Computed values

Formula  Space group  Case  Theory  Remark  Result  expt.
ordered Hg0.75Cd0.25Te  P-43m  -  r2SCAN+rVV10, harmonic  -  1D u_rms(Te) at 298 K (r2SCAN+rVV10) 0.1499 Å  -
SrLiSb  Pnma  -  strained cells' levels (r2SCAN, without spin-orbit coupling)  -  deformation potential constant for holes 1.7 eV  -
RhNi3Y2  R-3m  -  r²SCAN  -  net spin moment 0.00 μB per atom  -
GaGd3O6  Cmc21  -  Boltzmann equation in r2SCAN  without scattering by spins  κL anisotropy (max/min) at 300 K from the r²SCAN phonon BTE 1.52; smallest principal value of the lattice thermal conductivity tensor at 300 K calculated with the r²SCAN functional 4.05 W/m-K; average lattice thermal conductivity at 300 K from the Boltzmann transport equation with r2SCAN 5.01 W/m-K  thermal conductivity = 3.2 W/(m K) (polycrystal, 98% dense, 295 K, laser flash)
Pr4TlTe3  I4/mmm  -  r2SCAN+rVV10  -  ratio of the second-largest to the largest principal plasma energy 1; solar absorptance of a flat surface 56 %; plasmonic figure of merit −ε′/ε″ at 800 nm 0.02; reflectance at 800 nm 48 %; polarization-dependent reflectance difference (800 nm) 7 points  -
GaSrGeH  P3m1  temperature: 300, grain: 20, mass of: Ge, mass: 124.0  Boltzmann equation in r2SCAN+rVV10, with Ge's mass set to 124  -  orientationally averaged lattice thermal conductivity κ_lat with boundary scattering in 20 nm grains and the mass of one element changed (r²SCAN-BTE, T = 300 K) 3.11 W/m-K  -
ZnCu2SiTe2S2  P1  -  HSE  -  calculated Eg^dir 2.05 eV; calculated band gap with SOC 1.99 eV  -
Al2Si  Fm-3m  -  r²SCAN  -  D_calc 2.49 g/cm^3; formation energy with respect to competing phases 253 meV atom⁻¹; cohesive energy 3.70 eV/atom; density of states at the Fermi level 0.39 per eV per atom  -
HfLi2P2  P-3m1  -  r2SCAN+rVV10  -  atomic volume 16.6 Å^3/atom  -
Tb4LaS6  Cmcm  -  r²SCAN  -  ΔEf -2.40 eV/atom  -
TaBa3Sb3O  Pnma  -  HSE  -  calculated band gap Eg 1.28 eV  -
CdAg2SiTe4  I-42m  temperature: 300, bands: hse06, carriers: holes, doping: 19  AMSET without the carriers' screening of phonons (r2SCAN's bands fitted to HSE06's, with spin-orbit coupling)  -  AMSET hole drift mobility at T = 300 K 117 cm² V⁻¹ s⁻¹; AMSET-calculated p-type mobility at 300 K along the axis with the second-highest mobility 128 cm² V⁻¹ s⁻¹; Fröhlich scattering fraction for holes in the impurity-free crystal at 300 K 96 %; Fröhlich scattering rate for holes in the pristine material at 300 K 31.7 per ps; hole mobility at p = 10¹⁹ cm⁻³ and 300 K (AMSET) 64 cm² V⁻¹ s⁻¹; hole conductivity σp from AMSET (10¹⁹ holes/cm³, 300 K) 103 S/cm  -